| crystal | symmetry | system | method | remark | result | expt. |
|---|---|---|---|---|---|---|
| wurtzite AlAs | - | [11-20] axis strained uniaxially by -3.6% | r2SCAN+D4 | - | atomic volume 22 Å³/atom | unstrained AlAs (F-43m): volume = 22.67 Å³/atom (diffraction) |
| TiVSe2Te2 | - | sheet, +1% biaxial strain in its plane | LDA | - | average DOS within approximately ±0.2 eV of the Fermi level 0.659 states/eV per atom; spin polarization near the Fermi level 37.81 %; maximum local spin moment 0.918 μB | - |
| hexagonal CdTe | P63mc, #186 | (0001)-plane biaxial strain: +1.6%, cell clamped out of plane | GGA-PBEsol | - | min. optical phonon freq. at Γ (imag. as negative) 29.53 cm^-1 | - |
| RbYV2O6 | P4/mmm, #123 | - | PET-OMat-S (machine-learned potential) | - | B0 166 GPa | - |
| In2AlSb3 | I-4m2 | - | PET-OMAD-S (machine-learned potential) | without LO-TO splitting | maximum zone-center phonon frequency (no LO-TO splitting) 306 cm^-1 | - |
| MoReSe4 | P-6m2 | - | GGA-PBEsol | - | average DOS within approximately ±0.2 eV of the Fermi level 0.551 states/eV per atom | - |
| PdSeO4 | C2/c, #15 | +3.6% shear, axes [100] and [010] | PBE0@PBE | - | calculated direct gap Eg,dir 4.016 eV | - |
| NiCu | Cmmm, #65 | external pressure of 12 GPa | r²SCAN | doubtful | average DOS within approximately ±0.2 eV of the Fermi level 0.780 states/eV per atom | - |
| Sr3CoIrO6 | R-3c, #167 | biaxial ε∥ = +1.5%, (0001) plane | GGA-PBEsol | - | cell parameter a 9.694 Å; lattice parameter c 10.91 Å; density 6.845 g cm⁻³; nearest-neighbor distance averaged over all atoms 2.156 Å; minimum first-shell coordination distance d_min of O 2.026 Å; maximum first-shell O–neighbour separation r_max 2.141 Å | unstrained Sr3CoIrO6 (R-3c): a = 9.621, c = 11.154 Å (X-ray powder diffraction) |
| TiV | Pm-3m, #221 | - | LDA | doubtful | average DOS within approximately ±0.2 eV of the Fermi level 2.305 states/eV per atom; mean Fermi velocity ⟨vF⟩ 3.024 10⁵ m/s | - |
| Mn2CoPd | P-6m2, #187 | - | rSCAN | not the ground state; doubtful: it includes the strain energy of another functional's geometry | E_f -0.1 eV/atom | - |
| TaNbO4 | Cmmm, #65 | external pressure of 9 GPa | r2SCAN+rVV10 | - | average DOS within approximately ±0.2 eV of the Fermi level 0.412 states/eV per atom | - |
| NbMo2TaS8 | P-6m2, #187 | - | r2SCAN+D3(BJ) | doubtful | average DOS within approximately ±0.4 eV of the Fermi level 0.329 states/eV per atom | - |
| Ag2GaAlS4 | I-4, #82 | - | GGA-PBEsol | - | cell parameter a 5.641 Å; lattice parameter c 10.47 Å; density 4.395 g cm⁻³; nearest-neighbor distance averaged over all atoms 2.328 Å; minimum first-shell coordination distance d_min of Ag 2.504 Å; maximum first-shell Ag–neighbour separation r_max 2.506 Å | - |
| PtSe2 | - | sheet | HSE06 | - | ionization potential 6.2 eV | - |
| ScAlAs2 | P4/mmm, #123 | - | LDA | - | mean Fermi velocity ⟨vF⟩ 6.045 10⁵ m/s; G_VRH 48.34 GPa; isotropic Young's modulus in the Voigt–Reuss–Hill (VRH) scheme 123.1 GPa; C11 166.3 GPa; C12 72.97 GPa; C13 40.23 GPa | - |
| rutile SnO2 | - | - | GW (G₀W₀@PBE) | - | calculated direct gap Eg,dir 2.020 eV | band gap = 3.6 eV (300 K, optical) |
| YNbO4 | P21, #4 | - | GGA-PBE | - | atomic volume 12 Å³/atom | YNbO4 (C2/c): volume = 12.36 Å³/atom (diffraction) |
| NbSnSe4 | - | freestanding sheet | WC | - | work function φ 5.4 eV | - |
| Ba3ZrSn2O9 | P4/mmm | - | rigid-ion Morse (force field) | - | atomic volume 14 Å³/atom | - |
| TiSi | Cmmm, #65 | - | PET-OMat-S (machine-learned potential) | without LO-TO splitting | maximum zone-center phonon frequency (no LO-TO splitting) 368 cm^-1 | - |
| Fe6Co5Ni | Pmmm, #47 | - | EAM (force field) | - | G_VRH 63.65 GPa; isotropic Young's modulus in the Voigt–Reuss–Hill (VRH) scheme 170.5 GPa; Poisson's ratio νH in the Hill approximation 0.340; isotropic aggregate VP 5.599 km s⁻¹; aggregate shear-wave velocity VS 2.760 km s⁻¹; θD from elastic constants 409.9 K | - |
| cubic BaSnO3 | Pm-3m, #221 | biaxial ε∥ = -1.5%, (111) plane | rigid-ion Morse (force field) | - | strain-induced change in total energy 6.473 meV per atom; average in-plane stress (tensile positive) -5.039 GPa | - |
| HfVSe4 | P21/c | - | PBEsol+U | - | magnetization M 0.2 μ_B/atom | - |
| Cr3SiO8 | Pmmm | +1.6% uniaxial strain along [001] | PET-OMat-S (machine-learned potential) | - | strain-induced change in total energy 2.944 meV per atom; uniaxial tensile stress (negative in compression) 6.183 GPa | - |
| chalcopyrite CuAlSe2 | I-42d | - | RPBE | - | calculated E_gap 0.9 eV | band gap = 2.67 eV (direct) |
| CdMgTe2 | P4/mmm, #123 | - | TPSS | doubtful | average DOS within approximately ±0.4 eV of the Fermi level 0.186 states/eV per atom | - |
| Al4PBi2Sb | Pmm2, #25 | - | GGA-PBEsol | without LO-TO splitting | maximum zone-center phonon frequency (no LO-TO splitting) 361 cm^-1 | - |
| PtNiGeSi | Pmn21, #31 | - | LDA | - | E_f -0.5 eV/atom | - |
| Li13Sn5 | P-3m1, #164 | [1-100] axis strained uniaxially by +1.6% | MS2 | - | average DOS within approximately ±0.4 eV of the Fermi level 0.186 states/eV per atom | - |
| CdGa2S4 | Fd-3m, #227 | - | SCAN | - | orientationally averaged effective hole mass (harmonic average) 0.692 m_e | CdGa2S4 (I-4): hole mass = 0.59 m_e (single crystal, 10 K, analysis of measured exciton spectra) |
| CdHgTe2 | P-4m2, #115 | external pressure of 3 GPa | Stillinger-Weber (force field) | - | atomic volume 32 Å³/atom | - |